DFT results

In2 Mg6 Pt1 [P31m]; HSEsol; density of states within about 0.4 eV of the Fermi level: 0.313 states/eV per atom
Ag1 Br4 H2 Rb1 [I222], O substitutional on Br, substitution level 1/16; ωB97X; calculated gap between filled and empty levels: 6.062 eV; net spin moment of the cell: 1 μB; largest spin moment on one atom: 0.368 μB
Al3 Cu1 Ni2 Y3 [P-62m]; MACE-MPA-0 (machine-learned potential); elastic constant C44: 62.18 GPa; Poisson's ratio (Hill average): 0.286; longitudinal speed of sound in a polycrystal: 5.141 km/s; transverse speed of sound in a polycrystal: 2.816 km/s; elastic Debye temperature: 353.0 K
1T-TiTe2 [P-3m1], Ir substituting for Ti, 1 in 9; MACE-MPA-0 (machine-learned potential) (remark: doubtful: it includes the strain energy of another functional's geometry); substitution energy: 1.8 eV
S6 Se2 Sn3 Ti1 [P3m1], Sb substitutional on Sn (site 3 of 3), substitution level 1/12; mBEEF (remark: doubtful: the moment doesn't fit the electron count, so bands are partly filled on this k-mesh); calculated gap between filled and empty levels: 0.000 eV
P2 Pd7 Sn1 Te2 [I4/mmm]; HSE06 (remark: doubtful: it includes the strain energy of another functional's geometry); energy of formation: -0.6 eV per atom
Cu2ZnSiS3Se [Ama2]; r2SCAN (remark: doubtful: it includes the strain energy of another functional's geometry); energy of formation: -0.6 eV per atom
Rh2 Sc3 [P-3m1], (0001) surface, slab thickness = 11.0 Å; LDA; work function: 3.0 eV
Cr5 W4 [I4/mmm], neutral W monovacancy, 27-atom host supercell; r2SCAN; mean outward shift of the defect site's first shell of neighbours: -0.018 Å; largest shift of a host atom: 0.073 Å
Au6 Sc1 Zr2 [C2/m], (100) surface, slab thickness = 6.5 Å; HSE06; calculated band gap: 0.0 eV
B7 Mg1 [C2/m], Sr substitutional on Mg (2-fold site), substitution level 1/8; DD-RSH-CAM; calculated widest gap near the Fermi level: 2.080 eV; calculated gap between filled and empty levels: 2.080 eV [experimental value: undoped B7 Mg1 (Imma): band gap = 1.9 eV (single crystal, UV-vis spectroscopy)]
Au5 Pd5 Sc2 [C2/m], Cd substitutional on Au (next to 4 Au, 6 Pd and 2 Sc), substitution level 1/15; MS-PBEl; density of states within about 0.4 eV of the Fermi level: 0.317 states/eV per atom
TiRh2Al [I4/mmm], neutral Rh vacancy, 32-atom cell; PBEsol; density of states within about 0.4 eV of the Fermi level: 0.402 states/eV per atom
Ge1 Pt1 Si2 Zr2 [Pmn21], (100) surface, slab thickness = 6.0 Å; PET-OMat-S (machine-learned potential); surface energy: 1.4 J/m²
Bi2 Ge3 O9 [P63/m]; HSE06 (remark: doubtful: it includes the strain energy of another functional's geometry); energy of formation: -1.5 eV per atom
C2 Ta1 V1 [C2/m], (100) surface, slab thickness = 12.9 Å; PBEsol; work function: 4.0 eV
Co2 Ni1 W1 [P4/mmm], neutral Co monovacancy, 32-site supercell, all Δμ = 0 relative to the elemental phases; optB88-vdW (remark: doubtful: it includes the strain energy of another functional's geometry); defect formation energy: 1.8 eV
dittmarite-type KH2NiPO5; LDA; largest spin moment on one atom: 1.570 μB
As4 Ga4 In1 P1 [Imm2], (010) surface, slab thickness = 8.1 Å; HSE06; electron affinity: 3.7 eV
P3 Tc2 [C2/m]; r²SCAN+SOC (remark: doubtful: it includes the strain energy of another functional's geometry); energy of formation: -0.6 eV per atom
Pt5 Ru1 Ti2 [Pbam], neutral Ru antisite on the Pt site (site 3 of 3), 32-site supercell, all Δμ = 0 relative to the elemental phases; PET-OMat-S (machine-learned potential); defect formation energy: 0.7 eV
In3AlSb4 [Amm2], neutral Sb vacancy (next to 2 Al and 2 In), 32-atom cell, from the pure elements; LDA (remark: doubtful: it includes the strain energy of another functional's geometry); defect formation energy: 3.0 eV
Bi2 Se1 Te2 [P21/m], (010) surface, slab thickness = 4.3 Å; r2SCAN; surface energy: 0.2 J/m²
ordered Ba0.25Sr0.75S [P4/mmm], (110) surface, slab thickness = 12.2 Å; HISS; calculated band gap: 3.7 eV
S1 Sb1 Se1 [Cm]; r²SCAN+D3(BJ); energy of formation: -0.3 eV per atom
ordered Mg0.5Zn0.5La [P4/mmm], (110) surface, slab thickness = 8.0 Å; r2SCAN; mean distance to the nearest neighbour: 3.209 Å; distance between the film's outermost nuclei: 5.268 Å; shortest distance between two atoms: 3.141 Å
Ca6 Ir1 Sr2 [Fm-3m]; optB88-vdW (remark: doubtful); density of states within about 0.2 eV of the Fermi level: 0.535 states/eV per atom
F8 Hf1 Sn2, Pb substitutional on Sn in a sheet, substitution level 1/8; PET-OMat-S (machine-learned potential); substitution energy: -0.1 eV
La2 Ni2 O5 [P42/m]; MACE-MPA-0 (machine-learned potential); elastic constant C11: 153.7 GPa; elastic constant C12: 123.1 GPa; elastic constant C13: 46.40 GPa; elastic constant C33: 247.9 GPa; elastic constant C44: 26.08 GPa
Ge1 S2 Sc4 [P21/m], neutral Ge monovacancy, 28-site supercell, all Δμ = 0 relative to the elemental phases; r²SCAN+rVV10+SOC (remark: doubtful: it includes the strain energy of another functional's geometry); defect formation energy: 3.1 eV
Mg1 Pd1 Pt6 [Fm-3m], neutral Pd monovacancy, 32-site supercell, all Δμ = 0 relative to the elemental phases; SG4 (remark: doubtful: it includes the strain energy of another functional's geometry); defect formation energy: 2.1 eV
L10 CoPt [P4/mmm], Be substitutional on Co, substitution level 1/16; HISS; largest spin moment on one atom: 2.479 μB